First-principles data

compound  symmetry  system  theory  remark  result  lab value
LaCoGeSi<sub>2</sub>  No. 107  -  phonons alone in r²SCAN, at 300 K  -  electronic mean free path ℓ at T = 300 K calculated with r²SCAN 6.6 nm  -
tantalum digermanide  No. 62  -  r²SCAN+rVV10  -  heat of formation -0.18 eV atom⁻¹  -
monoclinic potassium gold telluride (K3AuTe2)  No. 15  -  r²SCAN+rVV10  -  mean atomic volume 37.9 Å^3/atom  -
Bi<sub>12</sub>TiO<sub>20</sub>  No. 197  -  r2SCAN  -  heat of formation -1.49 eV atom⁻¹  -
Pd<sub>5</sub>AlI<sub>2</sub>  No. 139  -  r2SCAN  -  solar absorptance α<sub>s</sub> (flat surface) 50 %; −Re(ε)/Im(ε) at a wavelength of 633 nm 0.00; 633 nm reflectivity 57 %; daylight transmittance at a film thickness of 10 nm 26 %  -
germanium disulfide  No. 62  gap: HSE06, wavelength: 589, thickness: 500  r2SCAN  -  theoretical Kane energy E<sub>P</sub> of the lowest direct interband transition 0.00 eV  -
NaYTe<sub>2</sub>  No. 166  -  r²SCAN+rVV10  -  mass density 4.89 g/cm3; energy relative to the most stable decomposition products -110 meV/atom; atomisation energy per atom 4.20 eV atom⁻¹  -
cryolithionite (Na<sub>3</sub>Li<sub>3</sub>Al<sub>2</sub>F<sub>12</sub>)  -  -  r2SCAN  without LO-TO splitting  highest Γ-point phonon frequency 676 1/cm  -
rhombohedral holmium copper bromide (HoCu3Br6)  No. 146  -  HSE06  4f levels left out  theoretical lowest direct bandgap 3.96 eV  -
Y<sub>4</sub>Ni<sub>2</sub>RuI<sub>2</sub>  No. 164  -  r²SCAN+rVV10  -  net transport spin polarization along the majority-spin direction 0.0 %; root mean square Fermi velocity 2.59 10⁵ m/s; lowest Drude plasma frequency in any crystal direction 1.33 eV; bulk resistivity times mean free path, ρ<sub>0λ</sub> 26.8 10⁻¹⁶ Ω m²; ρ<sub>0λ</sub> along the optimal transport axis 20.9 10⁻¹⁶ Ω m²; worst-axis ρλ product 62.3 10⁻¹⁶ Ω m²  -
Zr<sub>3</sub>Re<sub>3</sub>SiP<sub>2</sub>  No. 189  -  PBEsol  -  square-wire resistivity ρ (w = 8 nm, T = 300 K) 42.6 μΩ-cm  -
Ba3Ir2B2  I4/mcm  -  r2SCAN  -  root mean square Fermi velocity 3.01 10⁵ m/s  -
ErTeI  No. 59  -  HSE06  4f levels left out  theoretical energy gap 1.83 eV  -
Sc2Bi  I4/mmm  -  PBE  -  heat of formation -0.52 eV atom⁻¹  -
AgTe  No. 14  -  r2SCAN  -  mean atomic volume 27.2 Å^3/atom  AgTe (Pnma): volume = 25.74 Å³/atom (diffraction)
LiYMo<sub>3</sub>O<sub>8</sub>  No. 156  -  LDA  -  heat of formation -2.67 eV atom⁻¹  -
GaTeI  Pna21  -  rev-vdW-DF2  -  net magnetic moment μ 0.00 μB per atom  -
K3Pd2H3  R-3m  -  r2SCAN  -  mass density 3.52 g/cm3; atomisation energy per atom 2.33 eV atom⁻¹; density of states at the Fermi level 0.258 per eV per atom  -
LiAu<sub>2</sub>Zn  No. 225  -  r²SCAN, from the optical spectrum  -  intraband plasma frequency 8.78 eV  -
KW<sub>2</sub>O<sub>6</sub>  No. 123  -  r2SCAN  -  heat of formation -2.34 eV atom⁻¹  -
Th<sub>2</sub>N<sub>2</sub>Se  No. 164  temperature: 300  Boltzmann equation in r²SCAN  -  κ<sub>l</sub>,avg at T = 300 K (r²SCAN) 15.3 W/mK  -
ScFeGa<sub>5</sub>  No. 123  -  r2SCAN  -  root mean square Fermi velocity 4.95 10⁵ m/s  -
Lu<sub>7</sub>Ru<sub>2</sub>Te<sub>2</sub>  No. 44  -  r²SCAN+rVV10  -  mean atomic volume 24.4 Å^3/atom  -
zinc selenocyanate  No. 92  -  r2SCAN  -  mass density 2.73 g/cm3; energy relative to the most stable decomposition products 371 meV/atom; atomisation energy per atom 4.35 eV atom⁻¹  -
rhombohedral RbKI$_{2}$O$_{6}$  R3  -  G0W0@r²SCAN, before the exciton  -  theoretical fundamental gap from G0W0 without electron–hole interaction 6.99 eV  -
KReO<sub>3</sub>  No. 221  -  r2SCAN  -  mean atomic volume 11.8 Å^3/atom  -
Co<sub>2</sub>(CN<sub>2</sub>)<sub>3</sub>  No. 167  -  r²SCAN, harmonic  -  softest optical mode frequency at the Γ point (r2SCAN, negative for an unstable mode) 93 1/cm; highest Γ-point phonon frequency without LO-TO splitting (r2SCAN) 2099 1/cm; r2SCAN frequency of the softest cell-doubling mode (imaginary shown as negative) 63 1/cm; phonon ω<sub>min</sub> (r2SCAN, negative if imaginary, else 0) 0 1/cm; maximum phonon frequency (r2SCAN) 2099 1/cm; average phonon frequency ⟨ω⟩ calculated with r2SCAN 650 1/cm  -
Na<sub>2</sub>AuAs  No. 63  -  r²SCAN, fully quasi-harmonic  -  r2SCAN full-QHA average linear CTE at 300 K 36.5 10⁻⁶/K  -
YNbB<sub>4</sub>  No. 71  -  r2SCAN  -  heat of formation -0.73 eV atom⁻¹  -
NaHg<sub>3</sub>  No. 194  -  r2SCAN  -  theoretical energy gap 0.00 eV  -
wurtzite zinc sulfide  -  -  r2SCAN  -  average electron effective mass 0.20 mₑ  electron mass = 0.28 m_e (experimental value quoted from Madelung's 1992 compilation)
Cu<sub>2</sub>ZnO<sub>2</sub>  No. 21  -  HSE06  -  heat of formation -0.72 eV atom⁻¹  -